DFT results

With r2SCAN, we obtain for kyawthuite (BiSbO4) [C2/c] a Tr(ε∞)/3 of 5.00, an average static dielectric constant of 19.5, an average polar optical phonon (POP) energy of 58 meV and an average phonon energy ⟨ħω⟩ of 44 meV. In the lab, it shows a static permittivity of 20.1 (powder, dielectric measurement at 1 MHz).